Within MACE-MPA-0 (machine-learned potential), BiVSe4 (#65) (remark: without LO-TO splitting) is found to have a top zone-centre optical mode of 199 cm⁻¹.

A-lanthanum sesquioxide (-3% biaxial strain in the (0001) plane) was studied in PBEsol (remark: without LO-TO splitting), where its top zone-centre optical mode equals 446 cm⁻¹. Measurements on unstrained La2O3 (P-3m1) find a highest zone-centre phonon of 408 cm⁻¹ (single crystal, Raman spectroscopy).

A two-dimensional crystal of ordered Ge0.5Sn0.5SSe was studied in PBE (remark: without LO-TO splitting), where its top zone-centre optical mode equals 332 cm⁻¹.

NiAl7 (#139) (+3.6% biaxial strain in the (001) plane, other dimensions held) was studied in PBEsol (remark: without LO-TO splitting), where its top zone-centre optical mode equals 334 cm⁻¹.

Within r2SCAN, strontium disilicide (SrSi2) (#164) (remark: without LO-TO splitting) is found to have a top zone-centre optical mode of 417 cm⁻¹.

Within PET-MAD-S 1.6 (machine-learned potential), PbSnF2Cl2 (#99) (remark: without LO-TO splitting) is found to have a top zone-centre optical mode of 287 cm⁻¹.

TaNb3N4 (Pmm2) (+4.5% biaxial strain in the (001) plane) was studied in PBEsol (remark: without LO-TO splitting), where its top zone-centre optical mode equals 570 cm⁻¹.

Within LDA, GaBAsP (R3m) (-0.75% uniaxial strain along [1-100]) (remark: without LO-TO splitting) is found to have a top zone-centre optical mode of 727 cm⁻¹.

Hg2ZnSTe2 (Imm2) was studied in PBEsol (remark: without LO-TO splitting), where its top zone-centre optical mode equals 231 cm⁻¹.

rock-salt LiCl (Fm-3m) (+2.4% biaxial strain in the (110) plane, other dimensions held) was studied in PBEsol (remark: without LO-TO splitting), where its top zone-centre optical mode equals 187 cm⁻¹. Measurements on LiCl (Fm-3m) find a highest zone-centre phonon of 201 cm⁻¹ (film, far-infrared transmission).

KTlCl2 (#164) was studied in RPBE (remark: without LO-TO splitting), where its top zone-centre optical mode equals 136 cm⁻¹.

t-zirconium(IV) oxide (at 8 GPa) was studied in PET-MAD-S 1.6 (machine-learned potential) (remark: without LO-TO splitting), where its top zone-centre optical mode equals 676 cm⁻¹. In experiments on ZrO2 (tetragonal, P42/nmc) at ambient pressure, the highest zone-centre phonon is 648 cm⁻¹ (powder, Raman spectroscopy).

FeSbAs (Pmn21) (+1% biaxial strain in the (001) plane) was studied in PBE (remark: without LO-TO splitting), where its top zone-centre optical mode equals 288 cm⁻¹.

Within SevenNet-l3i5 (machine-learned potential), CdZnSnO4 (#51) (remark: without LO-TO splitting) is found to have a top zone-centre optical mode of 634 cm⁻¹.

ordered Mg0.5Cd0.25Zn0.25O (#156) was studied in PBE (remark: without LO-TO splitting), where its top zone-centre optical mode equals 595 cm⁻¹.

Within PET-MAD-S 1.6+D3(BJ) (machine-learned potential), Al3As2Sb (#44) (+0.8% uniaxial strain along [100]) (remark: without LO-TO splitting) is found to have a top zone-centre optical mode of 354 cm⁻¹.